Calculated properties

Mn2OS (P21/m), -1.6% (100) biaxial strain
functional: DFT-PBEsol
volume: 12.9 Å³/atom

Ti4MgZnS8 (F-43m)
functional: DFT-PBEsol
volume: 18.4 Å³/atom

Hf4Co7Ge6 (Im-3m), -1.2% (110) biaxial strain
functional: DFT-PBEsol
volume: 13.5 Å³/atom

ordered In0.5Ga0.5As (P3m1)
functional: WC
volume: 26.0 Å³/atom

Mg2Cd2ZnHgTe6 (P1), C2 ordering, 75% unlike pairs
functional: DFT (LDA)
volume: 31.7 Å³/atom

TiNbC2 (P-6m2)
functional: DFT-PBE
volume: 11.2 Å³/atom

V2O5 (Cm)
functional: DFT-PBE
volume: 12.6 Å³/atom
lab value: V2O5 (Pmmn): volume = 12.80 Å³/atom (292 K, diffraction)

Ge5Si7 (Cm), +0.5% biaxial strain in the (001) plane
functional: GFN1-xTB (tight binding)
volume: 23.0 Å³/atom

Cu2ZnSiO4 (P-3m1)
functional: rigid-ion Morse (force field)
volume: 10.8 Å³/atom

rock-salt TiN (Fm-3m)
functional: DFT-r2SCAN
volume: 9.5 Å³/atom
lab value: volume = 9.51 Å³/atom (diffraction)

In3Al4P3As4 (R3m)
functional: GFN1-xTB (tight binding)
volume: 23.5 Å³/atom

1T-PtSe2
functional: PBE+D3(BJ)
volume: 19.8 Å³/atom
lab value: volume = 20.18 Å³/atom (diffraction)

Zn6SSe3Te2 (P3m1)
functional: DFT-PBEsol
volume: 23.7 Å³/atom

Sc2InGaO6 (R3), +0.5% biaxial strain in the (0001) plane
functional: MACE-MPA-0 (machine-learned potential)
volume: 11.9 Å³/atom

Ga3AsSb2 (I-4m2), +2.4% [001] uniaxial strain
functional: DFT-PBEsol
volume: 26.8 Å³/atom

MgAuP (P-62m)
functional: PET-OMat-S (machine-learned potential)
volume: 17.7 Å³/atom

In2GaAlSe6 (R3), -0.5% [11-20] uniaxial strain
functional: DFT-PBE
volume: 24.1 Å³/atom

TmCrSb2Bi (Pbcm)
functional: DFT-PBE
volume: 24.5 Å³/atom

Pd2As (Cmc21)
functional: DFT-r2SCAN
volume: 15.7 Å³/atom
lab value: volume = 14.98 Å³/atom (diffraction)

La2CdPb (Amm2)
functional: DFT-PBE
volume: 33.2 Å³/atom

Ba2TiMnO6 (Fm-3m)
functional: PBEsol+U
remark: not the ground state
volume: 12.3 Å³/atom

TiVW2N2 (C2221), -1% biaxial strain in the (001) plane
functional: DFT (LDA)
volume: 11.0 Å³/atom

SnSi3C2Ge2 (Pmm2)
functional: MACE-MPA-0 (machine-learned potential)
remark: doubtful: it relaxed to a cell whose proportions differ from the given one's by over 8%
volume: 16.7 Å³/atom

HfTa2Fe (P4/mmm)
functional: PET-OMat-S (machine-learned potential)
volume: 17.2 Å³/atom

AgCu2In (F-43m)
functional: PET-MAD-S 1.6 (machine-learned potential)
volume: 15.4 Å³/atom

ordered Cd0.25Hg0.75Te (P-43m)
functional: AM05
volume: 35.0 Å³/atom

CaAl2ZrO6 (R32)
functional: DFT-PBE
volume: 10.1 Å³/atom

Ba2BiNbO6 (P4/mmm)
functional: PET-MAD-S 1.6 (machine-learned potential)
volume: 15.7 Å³/atom

Hf2CN (R-3m), -0.5% (0001) biaxial strain
functional: MACE-MPA-0 (machine-learned potential)
volume: 12.0 Å³/atom

Zr5CAs4 (R-3m), pressure: 6 GPa
functional: DFT-PBEsol
volume: 17.5 Å³/atom

Zn6WTeN8 (Pm), -1.2% [001] uniaxial strain
functional: SevenNet-l3i5 (machine-learned potential)
volume: 12.8 Å³/atom

ZrSiO4 (I-4m2)
functional: DFT (LDA)
volume: 11.1 Å³/atom
lab value: ZrSiO4 (I41/amd): volume = 10.90 Å³/atom (diffraction)